DFT results

Calculations on cubic K<sub>2</sub>RuOsO<sub>6</sub> [Fm-3m, No. 225] with DFT (r2SCAN) yield a heat of formation of -1.41 eV/atom.

With DFT (r2SCAN), we obtain for Cs5Cu4O9 [Immm] a heat of formation of -1.09 eV/atom.

With DFT-PBE, we obtain for monoclinic YBiSe<sub>3</sub> [P2<sub>1</sub>/m, No. 11] a heat of formation of -1.12 eV/atom.

Calculations on orthorhombic NaAgS [Cmcm, No. 63] with r²SCAN+rVV10 yield a heat of formation of -0.69 eV/atom.

With r²SCAN+U, we obtain for CoVCl6 [C2] a heat of formation of -1.15 eV/atom.

Calculations on trigonal NaFe<sub>2</sub>F<sub>6</sub> [P-31c, No. 163] with r²SCAN+U yield a heat of formation of -2.68 eV/atom.

Calculations on PdH [Fm-3m] with DFT-PBE yield a heat of formation of -0.06 eV/atom.

With DFT (r2SCAN), we obtain for orthorhombic Cs<sub>2</sub>CaSi<sub>4</sub> [Cmcm, No. 63] a heat of formation of -0.14 eV/atom.

Calculations on Cu3PdO4 [C2/c] with DFT (r2SCAN) yield a heat of formation of -0.73 eV/atom.

With hybrid DFT (HSE06), we obtain for tetragonal LuAcO<sub>3</sub> [I4/mcm, No. 140] a heat of formation of -3.50 eV/atom.

Calculations on Na2NiO2 [Immm] (no spin) with DFT (r2SCAN) yield a heat of formation of -1.38 eV/atom.

With r²SCAN+U, we obtain for orthorhombic beryllium molybdate [C222<sub>1</sub>, No. 20] a heat of formation of -2.27 eV/atom.

Calculations on tetragonal KGdCu<sub>2</sub>F<sub>8</sub> [I422, No. 97] with DFT (r2SCAN) yield a heat of formation of -2.90 eV/atom.

With DFT (r2SCAN), we obtain for tetragonal NaAl<sub>2</sub>F<sub>7</sub> [I4/mmm, No. 139] a heat of formation of -3.54 eV/atom.

With r²SCAN+U, we obtain for tetragonal potassium monoferrite [I-4, No. 82] a heat of formation of -1.72 eV/atom. Experiment gives KFeO2 (Pbca) a formation enthalpy of -691 kJ/mol (298 K, thermochemical tables).

Calculations on rhombohedral Cu<sub>3</sub>ScSe<sub>3</sub> [R-3, No. 148] with DFT (r2SCAN) yield a heat of formation of -0.78 eV/atom.

Calculations on cubic Cu<sub>2</sub>WO<sub>4</sub> [Fd-3m, No. 227] with DFT-PBE yield a heat of formation of -1.33 eV/atom.

Calculations on rhombohedral cesium trifluorostannate [R3m, No. 160] with DFT (r2SCAN) yield a heat of formation of -2.66 eV/atom.

With r²SCAN+rVV10, we obtain for tetragonal BiNpTe [I4/mmm, No. 139] a heat of formation of -1.01 eV/atom.

With r²SCAN+U, we obtain for trigonal lithium iron dioxide [P-31m, No. 162] a heat of formation of -1.86 eV/atom. As measured, LiFeO2 (cubic, Fm-3m) has a formation enthalpy of -769 kJ/mol, or -1.993 eV/atom (298 K).

Calculations on SrAcMnFeO6 [P4/nmm] with r²SCAN+U yield a heat of formation of -2.69 eV/atom.

With r²SCAN+rVV10, we obtain for orthorhombic Sr<sub>2</sub>CuAuAs<sub>2</sub> [Pmma, No. 51] a heat of formation of -1.00 eV/atom.

Calculations on rhombohedral lead scandium tantalum oxide with DFT (r2SCAN) yield a heat of formation of -2.60 eV/atom.

Calculations on MnRhP [Pnma] with DFT-PBE yield a heat of formation of -0.60 eV/atom.